When Fe₂InO₄ in R3̄m, rhombohedral (↑↓↑↓ spin stacking of (101̄0) planes) is calculated with DFT-PBE, the net magnetic moment is 0.00 μB per atom.
When a 2D sheet of S₄TiV is calculated with DFT (LDA), the net magnetic moment is 0.06 μB per atom.
We ran DFT (LDA) on Fe₃Mn₂Ni₃ in Pmm2, orthorhombic (remark: doubtful) and found that its net magnetic moment is 0.58 μB per atom.
We ran DFT-PBEsol on GeHgNd₂O₆ in P4/mmm, tetragonal (same cell size and shape as Nd₂HgSiO₆) and found that its net magnetic moment is 0.68 μB per atom.
When MnS in R3̄m, rhombohedral ([0001] axis strained by +1.6%, remaining dimensions unchanged) is calculated with WC, the net magnetic moment is 0.00 μB per atom.
We ran r2SCAN+rVV10 on CdMnS2 in P3m1 (remark: not the ground state) and found that its net magnetic moment is 1.25 μB per atom.
When TiCr2Ge6 in C222 is calculated with DFT-r2SCAN, the net magnetic moment is 0.44 μB per atom.
We ran DFT-PBEsol on Co₂NiPt in Cmmm, orthorhombic (-1.5% uniaxial deformation along [001]) and found that its net magnetic moment is 1.10 μB per atom.
We ran DFT-PBEsol on Fe4Co3Pd in P4/mmm and found that its net magnetic moment is 2.10 μB per atom.
We ran optB88-vdW on Mn3SnN in R-3m (+1.6% biaxial strain in the (0001) plane) and found that its net magnetic moment is 0.00 μB per atom. Experimentally, unstrained Mn3SnN (perovskite, Pm-3m) has a saturation moment per atom of 0.396 μB (ferromagnetic, per Mn atom).
We ran PW91 on alpha-Co in P6₃/mmc, hexagonal and found that its net magnetic moment is 1.56 μB per atom. Experimentally, it has a saturation moment per atom of 1.7 μB (0 K).
We ran DFT-PBE on CoMnSc in Amm2, orthorhombic (biaxially strained by -2% in the (100) plane) and found that its net magnetic moment is 0.26 μB per atom.
When Be3MnCoZn3 in P-4m2 (+3% shear strain between [110] and [001]) is calculated with DFT (LDA), the net magnetic moment is 0.20 μB per atom.
When Y2MoN2O2 in P-6m2 is calculated with DFT-PBEsol, the net magnetic moment is 0.11 μB per atom.
We ran DFT (LDA) on Co₅Fe₂ in I4/mmm, tetragonal (biaxially strained by -0.5% in the (001) plane) (remark: doubtful) and found that its net magnetic moment is 0.29 μB per atom.
When EuO₃Ti in Pm3̄m, cubic (biaxially strained by +2.4% in the (110) plane) is calculated with rSCAN, the net magnetic moment is 1.38 μB per atom. Experiment gives unstrained EuO3Ti (perovskite, slightly tetragonal at low temperature, I4/mcm) a saturation moment per atom of 1.346 μB (powder, SQUID magnetometry).
When CoFe₃Pt₂ in P3m1, trigonal is calculated with WC, the net magnetic moment is 1.72 μB per atom.
We ran DFT-PBEsol on CoRu in R3̄m, rhombohedral (applied [112̄0]–[0001] shear of +3.38%) (remark: not the ground state; doubtful) and found that its net magnetic moment is 0.45 μB per atom.
We ran DFT-PBEsol on AgFeInPd in F4̄3m, cubic (pressure: 4 GPa) and found that its net magnetic moment is 0.77 μB per atom.
When NiO₄Ta in Cmmm, orthorhombic is calculated with DFT-PBEsol, the net magnetic moment is 0.19 μB per atom.
We ran DFT-PBEsol on Co₂Mo in Fd3̄m, cubic and found that its net magnetic moment is 0.38 μB per atom.
When BiMn₂O₆Sc in R3, rhombohedral (+2.4% uniaxial deformation along [0001]) is calculated with PBE0, the net magnetic moment is 0.80 μB per atom.
When Se₄SnV in P3̄m1, trigonal (FM spin arrangement) is calculated with PBE+D3(BJ), the net magnetic moment is 0.18 μB per atom.
When a 2D sheet of ClFeO is calculated with DFT-PBEsol (remark: not the ground state), the net magnetic moment is 1.33 μB per atom.
We ran DFT (LDA) on Fe2IrNi3B6 in Amm2 and found that its net magnetic moment is 0.17 μB per atom.
We ran AM05+U on Ba₂MnO₆V in P4/mmm, tetragonal and found that its net magnetic moment is 0.40 μB per atom.
When CMnO₄Pb in Pnma, orthorhombic is calculated with DFT-r2SCAN, the net magnetic moment is 0.00 μB per atom.
We ran DFT-r2SCAN on LaLuRu₆Sn₄ in P6/mmm, hexagonal (pressure: 3 GPa) and found that its net magnetic moment is 0.27 μB per atom.
When L10 FeNi (pressure: 1.5 GPa) is calculated with DFT-r2SCAN, the net magnetic moment is 1.71 μB per atom. In experiments on FeNi (alloy, Fm-3m) at ambient pressure, the saturation moment per atom is 1.64 μB (magnetic induction).
When Fe₃Sn in P6₃/mmc, hexagonal is calculated with optB86b-vdW, the net magnetic moment is 1.63 μB per atom. As measured, it has a saturation moment per atom of 1.7 μB (single crystal, 2 K, SQUID magnetometry).
When a 2D sheet of ordered MnSe₀.₇₅Te₀.₂₅ (uniaxial Δa/a0 = +1.5%, with a the shortest lattice vector) is calculated with DFT-PBEsol, the net magnetic moment is 0.69 μB per atom.
When AsFe in P6₃/mmc, hexagonal (initial structure: wurtzite) is calculated with DFT-PBEsol (remark: not the ground state; doubtful), the net magnetic moment is 0.76 μB per atom.